Simulation summary

r²SCANh predicts that Ca8CrGe7O24 in P-1 has a formation energy of -2.50 eV per atom. r2SCAN meta-GGA gives LiCsTeO4 in I-4, tetragonal a magnetic moment of 0.00 μB per atom. r2SCAN meta-GGA gives Ba2La4CuPtO10 in Cmmm a formation energy of -2.89 eV per atom. r2SCAN meta-GGA gives AuPd72Si23 in P1, triclinic a magnetic moment of 0.00 μB per atom. r²SCAN+rVV10 gives wurtzite ZnO in P63mc a shear modulus of 40.2 GPa and a Young's modulus of 111 GPa. Experiment gives ZnO (P63mc) a shear modulus of 45 GPa (hexagonal, polycrystal, 293 K) and a Young's modulus of 124 GPa (298 K). r²SCANh predicts that Cu5AgY18Si6S42 in R3, rhombohedral has a volume of 20.1 Å³ per atom. r2SCAN meta-GGA gives Cr2Ca3O7 in Cmc2_1, orthorhombic a bulk modulus of 166 GPa. r2SCAN meta-GGA gives Ti2Ta2NbC5 in R3m a formation energy of -0.81 eV per atom. HSEsol predicts that sulvanite-type NbCu3Te4 has a computed least direct gap of 2.04 eV, a computed band gap with spin-orbit coupling of 1.46 eV, a density of 6.36 g/cm³ and an energy above competing phases of -67 meV/atom. r²SCAN+rVV10 gives SrSi2 in P-3m1, trigonal a volume of 23.2 Å³ per atom. Measurements on SrSi2 (P4132) find a volume of 23.26 Å³/atom (diffraction). r²SCANh gives NiZn15O16 in Cm, monoclinic a computed band gap of 1.62 eV. r²SCAN+rVV10 gives LiZn2GaSe4 in I-42m a volume of 22.6 Å³ per atom. the study of adsorption in HSE06 (starting from r²SCAN's structures) predicts that a (210)-oriented surface of NiO in Fm-3m, cubic (slab: large) has an adsorption energy of OH by HSE06 of 0.53 eV. GGA-PBEsol gives AlTi4C3 in P6_3/mmc, hexagonal a shear modulus of 146 GPa and a Young's modulus of 347 GPa. HSE06 hybrid DFT gives AlCuO2 in I-42d, tetragonal a magnetic moment of 0.00 μB per atom. r2SCAN meta-GGA gives pseudowollastonite-type SrGeO3 a density of 4.33 g/cm³, an energy above competing phases of -35 meV/atom and a cohesive energy of 5.36 eV/atom. Experimentally, SrGeO3 (triclinic, P-1) has a density of 4.47 g/cm³ (direct density measurement). r2SCAN meta-GGA predicts that Nb7Ti in Im-3m, cubic (remark: the magnetic order is undecided) has a largest atomic moment of 0.33 μB, a magnetisation of 0.00 T, a size of the spin polarisation at Fermi level of 0.00 % and a lead of parallel spins over the best other order of -2 meV per magnetic atom. r²SCAN+rVV10 gives α-SrSiO3 in C2/c, monoclinic a formation energy of -3.31 eV per atom. In experiments on it, the formation enthalpy is -390.6 kcal/mol. r2SCAN meta-GGA predicts that SnAlO3 in P-31m, trigonal has a magnetic moment of 0.00 μB per atom. G0W0@r²SCAN (with r²SCAN's spin-orbit coupling added) gives MgAg2GeTe4 in I-4, tetragonal a computed least direct gap by G0W0 with spin-orbit coupling of 1.03 eV and a computed excess of the least direct gap over the band gap by G0W0 with spin-orbit coupling of 0.00 eV. the study of doping limits (r²SCAN, against HSE06's band edges) predicts that ilmenite-type MgSnO3 in R-3 has a n-type doping limit below the conduction-band bottom of 0.12 eV, a p-type doping limit above the valence-band top of 2.02 eV and a lower doping limit of 0.12 eV. r²SCAN+rVV10 predicts that ordered CdTe0.5Se0.5 in I-42d, tetragonal has a mean surface energy of the equilibrium shape of 0.41 J/m², a share of the equilibrium shape on its main form of face of 63 %, a flatness of the equilibrium shape of 1.004, an elongation of the equilibrium shape of 1, a sphericity of the equilibrium shape of 0.91 and a formation energy of a 5 nm particle of -0.510 eV per atom. r2SCAN meta-GGA predicts that GaSc2Ge in Amm2, orthorhombic has a formation energy of -0.83 eV per atom. the study of a defect in HSE06 (with r²SCAN's lattice and size correction) gives an O interstitial (O_i) in cubic CeO2 a defect's donor level by HSE06, below the conduction-band bottom of 2.21 eV, a defect's acceptor level by HSE06, above the valence-band top of 2.54 eV and a defect's deepest level by HSE06, from the nearer band edge of 1.30 eV. r²SCAN+rVV10 gives Sn3In3Tb2 in Pmmm, orthorhombic a bulk modulus of 66 GPa. r2SCAN meta-GGA gives SnLa3 in Pm-3m, cubic a bulk modulus of 42 GPa. r2SCAN meta-GGA predicts that Ba3Mo2O9 in R-3c has a volume of 14.7 Å³ per atom. r²SCAN+D4 gives Pt2S3 in C2/m a volume of 18.8 Å³ per atom. r²SCAN+rVV10 predicts that Cu2InAlSe3S in P1 has a formation energy of -0.67 eV per atom. revTPSS predicts that HfN in P6_3/mmc, hexagonal has a formation energy of -1.85 eV per atom. When HfN (B1, Fm-3m) is measured, the formation enthalpy is -88.2 kcal/mol (298 K). r²SCANh predicts that ThOTe in P4/nmm has a computed least direct gap of 1.59 eV, a computed band gap with spin-orbit coupling of 1.26 eV, a density of 8.54 g/cm³ and an energy above competing phases of -94 meV/atom. As measured, it has an optical gap of 1.45 eV (at an unstated temperature, by optical absorption, on a single crystal) and a density of 9.72 g/cm³ (PbFCl type, X-ray density, X-ray diffraction). r2SCAN meta-GGA predicts that a (22-1)-oriented surface of Sc5O2 in C2/c, monoclinic has a work function of 3.33 eV.